DFT results

Fe6ZrGe4 (space group R-3m); PET-OMat-S (machine-learned potential) (remark: not the ground state); volume: 13.6 Å³/atom
zirconia (space group #12); HISS; calculated widest gap near the Fermi level: 6.598 eV; calculated gap between filled and empty levels: 6.598 eV; vs measured: ZrO2 (P21/c): band gap = 5.5 eV
intermetallic Nb2Ru3In (space group #123), (1 1 0) face, 6.7 Å thick; vdW-DF-cx; work function: 4.35 eV
intermetallic Ni2AgSn, (100)-oriented film, film thickness ca. 9 Å, {0001} surface in the underlying hexagonal setting; WC; density of states within about 0.2 eV of the Fermi level: 0.726 states/eV per atom
intermetallic Fe2Co2Al7 (space group #12); GGA-PBEsol; lowest optical phonon at the zone centre (negative if imaginary): 134.5 cm⁻¹
Ni2In3 (space group P-3m1), Mn substituting for In (11-fold site), 1 in 18; GAM (remark: doubtful: it includes the strain energy of another functional's geometry); substitution energy: 0.39 eV
intermetallic Fe2Ga8AlIn (space group #87); GGA-PBEsol; volume: 16.3 Å³/atom
intermetallic TiAg2 (space group #191); PET-OMAD-S (machine-learned potential); elastic constant C44: 20.41 GPa; Poisson's ratio (Hill average): 0.351; longitudinal speed of sound in a polycrystal: 4.399 km/s; transverse speed of sound in a polycrystal: 2.110 km/s; elastic Debye temperature: 277.4 K
GeNO2 (space group #6), neutral N monovacancy (site 1 of 2), 32-atom supercell; r²SCAN+D3(BJ) (remark: doubtful); largest spin moment on one atom: 2.796 μB
KCrOsO6 (potassium chromium osmium oxide) (space group #149), (11-20) face, 7.6 Å thick; r²SCAN (remark: not the ground state); mean distance to the nearest neighbour: 1.898 Å; distance between the film's outermost nuclei: 8.001 Å; shortest distance between two atoms: 1.563 Å
Mg3Y3AuCu2 (space group P31m); r²SCAN; density of states within about 0.4 eV of the Fermi level: 0.807 states/eV per atom
In6AlAs6Sb (space group #8), Sn replacing As (site 2 of 6), 1 out of 18; r²SCAN+D3(BJ); calculated gap between filled and empty levels: 0.000 eV
Ga4Se4TeS (space group #25); r²SCAN; formation energy: -0.66 eV/atom
AlGeP (space group #156), Sn replacing Ge (next to 1 Al and 3 Ge), 1 out of 8; PBEsol+D3 (remark: doubtful: it includes the strain energy of another functional's geometry); substitution energy: 0.50 eV
CsRbPdH4 (cesium rubidium palladium hydride) (space group #119); r²SCAN; shear modulus (Hill average): 5.38 GPa; Young's modulus (Hill average): 14.20 GPa; energy of mixing from Rb2PdH4 and Cs2PdH4 in the I4/mmm structure: 7.357 meV/atom; Poisson's ratio (Hill average): 0.320; longitudinal speed of sound in a polycrystal: 2.458 km/s; transverse speed of sound in a polycrystal: 1.265 km/s
Zr3CoSi3 (space group C2/m); HSE06; density of states within about 0.4 eV of the Fermi level: 0.386 states/eV per atom